DFT results

Q: What does PET-OMAD-S (machine-learned potential) give for a (001)-oriented surface of monoclinic magnesium tungsten oxide (t_film = 7.5 Å)?
A: The γ_surf is 1.30 J/m^2.

Task: estimate the rev-vdW-DF2 result for bismuth(III) sulfide [C2/m].
Answer: formation energy per atom -0.41 eV/atom
Experiment gives Bi2S3 (bismuthinite, Pnma) a formation enthalpy of -143.1 kJ/mol.

Task: estimate the DFT (PBE) result for BiSbSTe2 [Cm] (remark: doubtful: it includes the strain energy of another functional's geometry).
Answer: formation energy per atom -0.21 eV/atom

Task: estimate the HSE06 hybrid DFT result for a two-dimensional (2D) nanosheet of SnBiSbTe4 [R3m] (2L) (remark: doubtful).
Answer: VBM depth below vacuum 4.94 eV

Task: estimate the DFT (PBEsol) result for TiVW2O10 [Pmm2].
Answer: highest spin moment of any atom 0.522 μB

Q: What does r2SCAN meta-GGA give for a neutral missing nitrogen atom (v_N) (next to 6 Y) in Y2ScAlN4 [R3m] (cell size N_atoms = 32)?
A: The mean radial shift ⟨Δr⟩ of the defect's first neighbours (negative if inward) is 0.049 Å and the maximum host-atom displacement Δr_max is 0.061 Å.

Task: estimate the DFT (PBEsol) result for a thin film exposing the (010) face of FeCoNi (≈9-Å-thick layer, indices in the ordered crystal's lattice basis).
Answer: magnetic moment 1.67 μ_B/atom

Q: What does PET-OMat-S (machine-learned potential) give for MnFe2Co [Imm2]?
A: The bulk modulus is 140 GPa.

Q: What does DFT (PBE) give for a neutral missing lithium atom (v_Li) in NaLiTaNbO6 [R3] (40-atom supercell, referenced to the pure elements) (remark: doubtful: it includes the strain energy of another functional's geometry)?
A: The formation energy E_f is 5.46 eV.

Task: estimate the HSE06@PBE result for a (11-20)-oriented surface of ordered Cd0.5Zn0.5S [R3m] (t_film = 8.0 Å).
Answer: VBM depth below vacuum 6.79 eV

Task: estimate the GLLB-SC result for a two-dimensional (2D) nanosheet of ordered Mg0.5Zn0.5Br2 [P2/m] (2L).
Answer: computed band gap 5.38 eV

Q: What does DFT (PBEsol) give for a (0001)-oriented surface of iron(III) oxide [R-3c] (t_film = 4.4 Å) (remark: doubtful)?
A: The electronic DOS in a window of about ±0.2 eV centered on the Fermi energy is 0.787 states/eV per atom, the near-E_F spin polarization is 29.27 % and the highest spin moment of any atom is 2.781 μB.

Q: What does DFT (PBE) give for a neutral missing germanium atom (v_Ge) (site 3 of 6) in SnGe3Si3 [Imm2] (28-atom supercell, referenced to the pure elements)?
A: The formation energy E_f is 2.73 eV.

Q: What does r2SCAN meta-GGA give for Mn2Fe3Pt3Ni4 [Pm] (remark: doubtful: it includes the strain energy of another functional's geometry)?
A: The energy relative to the composition-weighted average of Fe5Pt3Ni4 and Mn5Pt3Ni4 in their Pm forms is 4.587 meV per atom.

Task: estimate the DFT (PBEsol) result for niobium phosphide [I41md].
Answer: atomic volume 15.6 Å³ per atom

Q: What does HSE06@PBE give for a (110)-oriented surface of zinc blende cadmium sulphide [F-43m] (t_film = 6.2 Å)?
A: The VBM depth below vacuum is 6.52 eV.
As measured, CdS (phase not stated) has an ionisation energy of 6.7 eV (single crystal, (110) face, 1x1 surface).

Task: estimate the DFT (PBEsol) result for wurtzite SiGe [P63mc].
Answer: lattice parameter a 3.899 Å, lattice parameter c 6.441 Å, D_calc 3.944 g/cm3, average nearest-neighbour interatomic distance 2.393 Å and average bond length from Ge to its 4 closest atoms 2.397 Å

Task: estimate the DFT (PBE) result for PbGe2SiO8 [C2].
Answer: lattice parameter a 7.113 Å, lattice parameter b 7.116 Å, lattice parameter c 7.762 Å and angle between the a and c axes of the conventional cell 90.30 deg

Q: What does RPBE give for HfZr2MoB8 [Pmmm]?
A: The electronic DOS in a window of about ±0.4 eV centered on the Fermi energy is 0.241 states/eV per atom.

Task: estimate the revTPSS result for a neutral arsenic antisite on the phosphorus site (As_P) in InBPAs [P3m1] (36-atom supercell, referenced to the pure elements) (remark: doubtful: it includes the strain energy of another functional's geometry).
Answer: formation energy E_f 0.50 eV

Q: What does HSEsol give for HfTiO4 [I41md]?
A: The computed band gap is 3.89 eV.
In experiments on HfTiO4 (orthorhombic, Pbcn), the optical gap is 3.42 eV (film, annealed, indirect allowed transition, XPS Hf:Ti 0.38:0.62, optical absorption).

Q: What does DFT (PBE) give for an oxygen substitutional on carbon (O_C) (next to 6 Mo) in ordered W0.25Mo0.75C [P-6m2] (1 of 12 replaced)?
A: The electronic DOS in a window of about ±0.4 eV centered on the Fermi energy is 0.169 states/eV per atom.

Task: estimate the DFT (PBEsol) result for Fe3CoB4 [Pmn21].
Answer: magnetic moment 0.41 μ_B/atom

Task: estimate the HSE03 result for a neutral phosphorus antisite on the aluminum site (P_Al) (next to 4 P) in ordered AlP0.75As0.25 [P-4m2] (+1.5% biaxial strain in the (001) plane, 32-atom supercell) (remark: doubtful).
Answer: computed largest gap near E_F 0.744 eV and net μ_spin per cell 0.000 μB

Task: estimate the PBEsol+D3 result for the (010) surface of CaPbF4 [P21/m] (3.8 Å film).
Answer: VBM depth below vacuum 6.97 eV

Task: estimate the DFT (PBE) result for lithium tantalate [C2/m] (remark: doubtful: it includes the strain energy of another functional's geometry).
Answer: formation energy per atom -2.66 eV/atom
In experiments on LiTaO3 (rhombohedral, R3c), the formation enthalpy is -1416 kJ/mol (powder, 298 K, oxide melt solution calorimetry with thermochemical cycle).

Q: What does r2SCAN meta-GGA give for ordered PbS0.5Te0.5 [R-3m] (remark: doubtful: it includes the strain energy of another functional's geometry)?
A: The formation energy per atom is -0.56 eV/atom.

Q: What does DFT (PBEsol) give for Ga2AlNP2 [Imm2] (remark: without LO-TO splitting)?
A: The highest optical phonon frequency at Γ is 528 1/cm.

Q: What does LDA (VWN) give for a two-dimensional (2D) nanosheet of chromium(III) oxychloride [Pmmn] (2L)?
A: The highest spin moment of any atom is 2.607 μB.

Task: estimate the HSE06 hybrid DFT result for ScAlSb2 [R3m].
Answer: computed lowest direct band-gap energy E_dir 1.967 eV

Task: estimate the HSE06@PBE result for the (11-20) surface of BaZrS3 [P3m1] (4.5 Å film).
Answer: computed band gap 3.82 eV
When bulk BaZrS3 (distorted perovskite, Pnma) is measured, the band gap is 1.85 eV (ceramic, optical measurement).

Task: estimate the DFT-LDA result for a two-dimensional (2D) nanosheet of AuHO2 [Pmn21] (5L).
Answer: computed lowest direct band-gap energy E_dir 1.230 eV